Task: estimate the PBEsol result for TmFe4B (space group P6/mmm).
Answer: resistivity ρ at 300 K 32.0 μΩ cm

Task: estimate the PBEsol + spin-orbit coupling result for Pd5SnP (space group P4/mmm).
Answer: resistivity ρ at 300 K 19.0 μΩ cm

Task: estimate the r2SCAN result for ordered Hf0.5Ti0.5N (space group P4/mmm).
Answer: resistivity ρ at 300 K 24.0 μΩ cm

Q: What does r2SCAN give for ordered ScSe0.75S0.25 (space group Cmmm)?
A: The resistivity ρ at 300 K is 61.0 μΩ cm.

Task: estimate the r2SCAN result for Cu3Si (space group Imm2).
Answer: resistivity ρ at 300 K 6.4 μΩ cm
Experimentally, Cu3Si (phase not stated) has a resistivity of 53 μΩ cm (film, 293 K).

Q: What does PBEsol + spin-orbit coupling give for ordered Hf0.2Zr0.8C (space group I4/mmm)?
A: The resistivity ρ at 300 K is 18.0 μΩ cm.

Q: What does r2SCAN give for Ti8CN7 (space group Fm-3m)?
A: The resistivity ρ at 300 K is 21.0 μΩ cm.

Task: estimate the r2SCAN result for BaAuGe3 (space group I4mm).
Answer: resistivity ρ at 300 K 21.0 μΩ cm

Q: What does r2SCAN give for CaIr2Si2 (space group I4/mmm)?
A: The resistivity ρ at 300 K is 11.0 μΩ cm.

Task: estimate the r2SCAN result for Y2B3C2 (space group Cmmm).
Answer: resistivity ρ at 300 K 22.0 μΩ cm

Task: estimate the r2SCAN result for BaPd2Si2 (space group Cmcm).
Answer: resistivity ρ at 300 K 30.0 μΩ cm

Q: What does r2SCAN give for PdTi2S4 (space group C2/m)?
A: The resistivity ρ at 300 K is 83.0 μΩ cm.

Q: What does PBEsol + spin-orbit coupling give for Hf2C (space group Fd-3m)?
A: The resistivity ρ at 300 K is 24.0 μΩ cm.

Q: What does r2SCAN give for phi-AgIn2?
A: The resistivity ρ at 300 K is 13.0 μΩ cm.

Q: What does r2SCAN give for Zr2CN (space group R-3m)?
A: The resistivity ρ at 300 K is 13.0 μΩ cm.

Task: estimate the PBEsol + spin-orbit coupling result for Sr2ZnSn3 (space group P6_3/mmc).
Answer: resistivity ρ at 300 K 86.0 μΩ cm

Q: What does PBEsol give for GdTl3 (space group Pm-3m)?
A: The resistivity ρ at 300 K is 19.0 μΩ cm.

Q: What does r2SCAN give for LaPd4In2 (space group I4/mmm)?
A: The resistivity ρ at 300 K is 16.0 μΩ cm.

Q: What does r2SCAN give for HoPtAl (space group Pnma)?
A: The resistivity ρ at 300 K is 31.0 μΩ cm.

Task: estimate the PBEsol + spin-orbit coupling result for Ni2HfSb (space group P63/mmc).
Answer: resistivity ρ at 300 K 48.0 μΩ cm

Q: What does r2SCAN give for Pr2MoC2 (space group P4_2/mnm)?
A: The resistivity ρ at 300 K is 110.0 μΩ cm.

Task: estimate the r2SCAN result for La6Sn3O2 (space group I4/mmm).
Answer: resistivity ρ at 300 K 85.0 μΩ cm

Task: estimate the r2SCAN result for Li15Ge4 (space group I-43d).
Answer: resistivity ρ at 300 K 150.0 μΩ cm

Task: estimate the PBEsol result for Cr3Te4 (space group C2/m).
Answer: resistivity ρ at 300 K 55.0 μΩ cm
As measured, Cr3Te4 (C2/m) has a resistivity of 1000 μΩ cm (300 K).